DFT results

1. Ru2GaAl (No. 123): SG4 density of states within about 0.2 eV of the Fermi level 0.817 states/eV per atom, mean Fermi velocity 4.595 10⁵ m/s, shear modulus (Hill average) 112.9 GPa, Young's modulus (Hill average) 290.5 GPa, elastic constant C11 339.6 GPa, elastic constant C12 170.1 GPa
2. K4H2ClBr (No. 10), biaxial ε∥ = +3%, (001) plane: PBEsol computed smallest direct gap 3.553 eV
3. CrTiSi3C5 (No. 156): r²SCAN net magnetic moment 0.2 μB per atom
4. Sc2SbS (R-3m): r²SCAN volume 21 Å³ per atom
5. 3R-MoSe2 (R3m), -0.8% uniaxial strain along [0001]: r²SCAN+D3(BJ) (remark: without LO-TO splitting) highest zone-center phonon frequency 354 cm⁻¹ [measured: MoSe2 (bilayer, P63/mmc): highest zone-centre phonon 354 cm⁻¹ (few layers, 2 layers, 4 K, near-resonant Raman)]
6. RbHS (rubidium hydrosulfide) (No. 11), biaxial ε∥ = -0.75%, (010) plane: r²SCAN lattice constant a 4.553 Å, lattice constant b 5.176 Å, lattice constant c 6.847 Å, density 2.490 g/cm³, mean distance to the nearest neighbour 1.919 Å, shortest distance from S to its first shell of neighbours 1.344 Å
7. Sr3Mn2O8 (No. 166): HSE06 highest zone-centre vibration of the computed cell 898.2 cm⁻¹, largest spin moment on one atom 1.619 μB
8. zinc-blende BP (F-43m), -2.4% uniaxial strain along [001]: r²SCAN (remark: without LO-TO splitting) highest zone-center phonon frequency 832 cm⁻¹ [measured: unstrained BP (zinc blende, F-43m): highest zone-centre phonon 794 cm⁻¹ (300 K, Raman scattering)]
9. HgB2C8As8 (P-3m1): HSE06+D3(BJ) formation energy 1.5 eV per atom
10. LiCuGa2Se2S2 (C2), +2.4% biaxial strain in the (010) plane: PET-OMat-S+D3(BJ) (machine-learned potential) (remark: without LO-TO splitting) highest zone-center phonon frequency 410 cm⁻¹
11. PtMnSe4 (No. 10): PBEsol (remark: not the ground state) largest spin moment on one atom 3.018 μB
12. ZrWSn2Se3S5 (P1): r²SCAN volume 25 Å³ per atom
13. KAlSiO4 (I-4): PET-MAD-S 1.6 (machine-learned potential) shear modulus (Hill average) 14.02 GPa, Young's modulus (Hill average) 39.08 GPa, elastic constant C11 129.2 GPa, elastic constant C12 15.19 GPa, elastic constant C13 42.56 GPa, elastic constant C33 93.21 GPa
14. CrCoSe2 (No. 162): PBEsol (remark: doubtful) density 7.064 g/cm³, mean distance to the nearest neighbour 2.510 Å, lattice constant a 6.378 Å, lattice constant c 5.383 Å, mean distance from the Co site to its 6 nearest neighbours 2.512 Å
15. WCu2 (I4/mmm), on the lattice of TaCu2: r²SCAN (remark: without LO-TO splitting) highest zone-center phonon frequency 216 cm⁻¹
16. In2TeSe (No. 187): r²SCAN+D3(BJ) volume 33 Å³ per atom
17. ZrMgSi (P-6m2): AM05 (remark: doubtful: it relaxed to a cell whose proportions differ from the given one's by over 8%) density of states within about 0.2 eV of the Fermi level 0.363 states/eV per atom, mean Fermi velocity 6.143 10⁵ m/s
18. GaAlNAs (No. 17), biaxial ε∥ = -1%, (010) plane: OFR2 (remark: doubtful: the average over energy may be far from the value at the Fermi level itself, and can even change the other way) density of states within about 0.2 eV of the Fermi level 0.167 states/eV per atom
19. NbS (niobium monosulfide) (No. 194), initially wurtzite: r²SCAN (remark: doubtful) density of states within about 0.2 eV of the Fermi level 1.063 states/eV per atom
20. TaCuAg (No. 129): PBEsol Drude plasma energy (mean over directions) 5.447 eV, Drude plasma energy (in the basal plane) 5.964 eV, Drude plasma energy (along c) 4.227 eV, resistivity times mean free path, ρλ (mean over directions) 11.09 10⁻¹⁶ Ω m², resistivity times mean free path, ρλ (in the basal plane) 9.138 10⁻¹⁶ Ω m², resistivity times mean free path, ρλ (along c) 19.35 10⁻¹⁶ Ω m²
21. SnHg2ZnTe4 (No. 115): r²SCAN (remark: doubtful: the gap is so narrow that the bands may be crossed or inverted) computed smallest direct gap 0.637 eV
22. TiTaCu2 (Fm-3m): PBEsol volume 14 Å³ per atom
23. InGa3P3As (Amm2), +0.5% uniaxial strain along [001]: B1WC computed smallest direct gap 1.760 eV
24. Pt2Cl5F3 (No. 8): PBEsol computed smallest direct gap 0.572 eV
25. W3Mo6MnCr2 (Imm2): LDA (remark: doubtful: it includes the strain energy of another functional's geometry) energy of mixing from WMo2Cr and WMo2Mn in the F-43m structure -3.502 meV/atom
26. SrIrRhSe6 (No. 149): HSE06 volume 23 Å³ per atom
27. MgHgGe2As3P (No. 1): PBEsol lowest optical phonon at the zone centre (negative if imaginary) 39.17 cm⁻¹
28. Nb5Mo3 (No. 123): HISS volume 17 Å³ per atom
29. Ca2LaTaO6 (No. 148): SevenNet-0 (machine-learned potential) (remark: without LO-TO splitting) highest zone-center phonon frequency 719 cm⁻¹
30. CaZn4O5 (I4/mmm): HSE06 computed band gap 2.6 eV
31. Sn2SiGeSe6 (P21): r²SCAN+rVV10 mean distance from Ge to its 4 nearest neighbours 2.373 Å, mean distance from Si to its 4 nearest neighbours 2.291 Å
32. Sn3GeO8 (No. 65): r²SCAN computed smallest direct gap 1.739 eV